First-principles data

anatase (O2Ti) (+1% equibiaxial strain in (100)) was studied in PET-MAD-S 1.6 (machine-learned potential), where its direction-averaged lattice contribution to the thermal conductivity at 300 K equals 7.287 W/m·K, its lattice thermal conductivity perpendicular to the c axis at 300 K equals 8.632 W/m·K, its c-axis phonon thermal conductivity κph at T = 300 K equals 4.597 W/m·K and its κl,avg (300 K, no isotope scattering) equals 7.303 W/m·K. As measured, O2Ti (I41/amd) has a thermal conductivity of 13.9 W/(m K) (film, 345 nm, in the basal plane, 295 K, beam-offset time-domain thermoreflectance) and a thermal conductivity of 4.3 W/(m K) (film, 345 nm, along c, 295 K, time-domain thermoreflectance). As measured, O2Ti (anatase, I41/amd) has a thermal conductivity of 5.7 W/(m K) (300 nm polycrystalline sputtered film, through-thickness, electrical conductivity below 3 S/m, pulsed light heating thermoreflectance).
BeTe in F-43m was studied in r²SCAN, where its direction-averaged lattice contribution to the thermal conductivity at 300 K equals 78.46 W/m·K and its κl,avg (300 K, no isotope scattering) equals 157.8 W/m·K.
Within r²SCAN, Cd2HgZnTe4 in P-4m2 (remark: doubtful: two programs disagree under PBEsol) is found to have a direction-averaged lattice contribution to the thermal conductivity at 300 K of 1.544 W/m·K, a c-axis phonon thermal conductivity κph at T = 300 K of 1.146 W/m·K and a κl,avg (300 K, no isotope scattering) of 1.559 W/m·K.
Within PET-OMAD-S (machine-learned potential), La2S2Te in Immm, no. 71 is found to have a direction-averaged lattice contribution to the thermal conductivity at 300 K of 2.297 W/m·K and a κl,avg (300 K, no isotope scattering) of 2.308 W/m·K.
zinc-blende AlAs in F-43m (+0.75% biaxial strain in the (110) plane) was studied in PET-OMat-S (machine-learned potential), where its direction-averaged lattice contribution to the thermal conductivity at 300 K equals 74.21 W/m·K and its κl,avg (300 K, no isotope scattering) equals 74.21 W/m·K. In experiments on unstrained AlAs (zincblende, F-43m), the thermal conductivity is 91 W/(m K) (298 K).
Li2RbSb2Sc in P-3m1, no. 164 was studied in r²SCAN, where its direction-averaged lattice contribution to the thermal conductivity at 300 K equals 0.952 W/m·K, its lattice thermal conductivity perpendicular to the c axis at 300 K equals 1.156 W/m·K, its c-axis phonon thermal conductivity κph at T = 300 K equals 0.545 W/m·K and its κl,avg (300 K, no isotope scattering) equals 0.969 W/m·K.
FNa3Te in Pm-3m, no. 221 was studied in r²SCAN, where its direction-averaged lattice contribution to the thermal conductivity at 300 K equals 2.017 W/m·K and its κl,avg (300 K, no isotope scattering) equals 2.025 W/m·K.
C4Si3Ti in P3m1, no. 156 (under 7.5 GPa) was studied in PET-OMAD-S (machine-learned potential), where its direction-averaged lattice contribution to the thermal conductivity at 300 K equals 141.5 W/m·K, its lattice thermal conductivity perpendicular to the c axis at 300 K equals 181.9 W/m·K, its c-axis phonon thermal conductivity κph at T = 300 K equals 60.69 W/m·K and its κl,avg (300 K, no isotope scattering) equals 160.6 W/m·K.
Within PET-OMat-S (machine-learned potential), Al2BP3 in P3m1, no. 156 (under 1.5 GPa) is found to have a direction-averaged lattice contribution to the thermal conductivity at 300 K of 32.10 W/m·K, a lattice thermal conductivity perpendicular to the c axis at 300 K of 31.89 W/m·K, a c-axis phonon thermal conductivity κph at T = 300 K of 32.51 W/m·K and a κl,avg (300 K, no isotope scattering) of 32.22 W/m·K.
Within r²SCAN, zincblende CdTe is found to have a direction-averaged lattice contribution to the thermal conductivity at 300 K of 6.493 W/m·K and a κl,avg (300 K, no isotope scattering) of 6.632 W/m·K. Measurements on it find a thermal conductivity of 0.06 W/(cm K) (298 K, approximate value).
AlLiS2 in R-3m, no. 166 was studied in r²SCAN, where its direction-averaged lattice contribution to the thermal conductivity at 300 K equals 6.322 W/m·K, its lattice thermal conductivity perpendicular to the c axis at 300 K equals 8.323 W/m·K, its c-axis phonon thermal conductivity κph at T = 300 K equals 2.320 W/m·K and its κl,avg (300 K, no isotope scattering) equals 6.377 W/m·K.
Within GGA-PBEsol, Al2N5Sc2Y in R-3m, no. 166 (remark: doubtful: the k-mesh, or the interpolation on it, may be too coarse) is found to have a direction-averaged lattice contribution to the thermal conductivity at 300 K of 9.537 W/m·K, a c-axis phonon thermal conductivity κph at T = 300 K of 7.237 W/m·K and a κl,avg (300 K, no isotope scattering) of 9.539 W/m·K.
wurtzite SeZn (-1% equibiaxial strain in (11-20)) was studied in r²SCAN, where its direction-averaged lattice contribution to the thermal conductivity at 300 K equals 17.00 W/m·K, its lattice thermal conductivity perpendicular to the c axis at 300 K equals 16.90 W/m·K, its c-axis phonon thermal conductivity κph at T = 300 K equals 17.21 W/m·K and its κl,avg (300 K, no isotope scattering) equals 17.98 W/m·K. As measured, unstrained SeZn (F-43m) has a thermal conductivity of 0.19 W/(cm K) (300 K, lattice part) and a thermal conductivity of 18 W/(m K) (polycrystal, CVD). As measured, unstrained SeZn (cubic, F-43m) has a thermal conductivity of 18 W/(m K) (single crystal).
Within PET-OMAD-S (machine-learned potential), MgPb2S2Se in I4/mmm, no. 139 (under 4 GPa) is found to have a direction-averaged lattice contribution to the thermal conductivity at 300 K of 3.405 W/m·K, a lattice thermal conductivity perpendicular to the c axis at 300 K of 3.754 W/m·K, a c-axis phonon thermal conductivity κph at T = 300 K of 2.707 W/m·K and a κl,avg (300 K, no isotope scattering) of 3.415 W/m·K.
Within r²SCAN, KLi2F3 in Immm is found to have a direction-averaged lattice contribution to the thermal conductivity at 300 K of 3.847 W/m·K and a κl,avg (300 K, no isotope scattering) of 3.866 W/m·K.
Al6BGaN8 in P-4m2, no. 115 (+2% equibiaxial strain in (001)) was studied in PET-OMat-S (machine-learned potential), where its direction-averaged lattice contribution to the thermal conductivity at 300 K equals 42.53 W/m·K, its lattice thermal conductivity perpendicular to the c axis at 300 K equals 44.04 W/m·K, its c-axis phonon thermal conductivity κph at T = 300 K equals 39.51 W/m·K and its κl,avg (300 K, no isotope scattering) equals 43.34 W/m·K.
zinc-blende BeSe in F-43m (-1.5% biaxial strain in the (001) plane) was studied in GGA-PBEsol, where its direction-averaged lattice contribution to the thermal conductivity at 300 K equals 116.1 W/m·K, its lattice thermal conductivity perpendicular to the c axis at 300 K equals 115.3 W/m·K, its c-axis phonon thermal conductivity κph at T = 300 K equals 117.7 W/m·K and its κl,avg (300 K, no isotope scattering) equals 282.7 W/m·K.
Within PET-MAD-S 1.6 (machine-learned potential), MgO3Zn2 in I4/mmm, no. 139 is found to have a direction-averaged lattice contribution to the thermal conductivity at 300 K of 13.12 W/m·K, a lattice thermal conductivity perpendicular to the c axis at 300 K of 14.30 W/m·K and a κl,avg (300 K, no isotope scattering) of 13.33 W/m·K.
zincblende GeSi in F-43m, no. 216 was studied in PET-MAD-S 1.6 (machine-learned potential), where its direction-averaged lattice contribution to the thermal conductivity at 300 K equals 141.1 W/m·K and its κl,avg (300 K, no isotope scattering) equals 200.1 W/m·K.
cubic F2Sr ([001], [110] shear strain component = +1.5%) was studied in PET-MAD-S 1.6 (machine-learned potential), where its direction-averaged lattice contribution to the thermal conductivity at 300 K equals 8.569 W/m·K and its κl,avg (300 K, no isotope scattering) equals 8.581 W/m·K. When unstrained F2Sr (cubic, Fm-3m) is measured, the thermal conductivity is 8.3 W/(m K) (single crystal, 300 K).
Within r²SCAN, LiAlO2 in I41/amd is found to have a direction-averaged lattice contribution to the thermal conductivity at 300 K of 24.02 W/m·K, a lattice thermal conductivity perpendicular to the c axis at 300 K of 25.43 W/m·K, a c-axis phonon thermal conductivity κph at T = 300 K of 21.18 W/m·K and a κl,avg (300 K, no isotope scattering) of 24.21 W/m·K. Experimentally, LiAlO2 (P41212) has a thermal conductivity of 13.5 W/(m K) (300 K, experimental value quoted from Ortiz et al.).
Within PET-OMat-S (machine-learned potential), Al2PSb in P3m1, no. 156 (+3% uniaxial strain parallel to [11-20]) is found to have a direction-averaged lattice contribution to the thermal conductivity at 300 K of 23.24 W/m·K, a lattice thermal conductivity perpendicular to the c axis at 300 K of 26.48 W/m·K, a c-axis phonon thermal conductivity κph at T = 300 K of 16.75 W/m·K and a κl,avg (300 K, no isotope scattering) of 23.63 W/m·K.
Within PET-OMat-S+D3(BJ) (machine-learned potential), InGaP2 in P3m1 (at 0.5 GPa) is found to have a direction-averaged lattice contribution to the thermal conductivity at 300 K of 38.84 W/m·K, a lattice thermal conductivity perpendicular to the c axis at 300 K of 40.97 W/m·K, a c-axis phonon thermal conductivity κph at T = 300 K of 34.57 W/m·K and a κl,avg (300 K, no isotope scattering) of 39.97 W/m·K.
SnSi2 in I41/amd (-0.75% biaxial strain in the (001) plane) was studied in PET-OMat-S (machine-learned potential), where its direction-averaged lattice contribution to the thermal conductivity at 300 K equals 35.95 W/m·K, its lattice thermal conductivity perpendicular to the c axis at 300 K equals 41.49 W/m·K, its c-axis phonon thermal conductivity κph at T = 300 K equals 24.89 W/m·K and its κl,avg (300 K, no isotope scattering) equals 40.54 W/m·K.